According to PBEsol, SrZrSe3 in P63/mmc (at a pressure of 1.5 GPa) has a volume of 25.5 Å³ per atom.
According to LAK, GeSiC2 in R3m has a calculated smallest direct gap of 3.558 eV.
According to PBEsol, Fe5Co3PtNi in Amm2 (-1% isotropic strain within the (001) plane) has a longest distance from Fe to its first shell of neighbours of 2.628 Å and a strain normal to the (001) plane of 1.546 %.
According to rev-vdW-DF2, Sn6S in P-31c (+0.5% biaxial strain in the (0001) plane) (remark: doubtful) has an energy relative to the unstrained cell of 0.319 meV/atom.
According to LDA, CuAlI3Br in Cm has a formation energy of -0.85 eV per atom.
According to PBE, In3AlO6 in R3 (-2.4% uniaxial strain along [0001], other dimensions held) has a calculated band gap of 1.74 eV.
At the EAM (force field) level, CuAl2 in I4/mmm (-1.2% isotropic strain within the (001) plane) shows a volume of 13.3 Å³ per atom. In experiments on unstrained CuAl2 (I4/mcm), the volume is 14.96 Å³/atom (diffraction).
According to MACE-MPA-0 (machine-learned potential), In4B2As3Sb3 in C2 has a lowest optical phonon at the zone centre (negative if imaginary) of 42.34 cm⁻¹.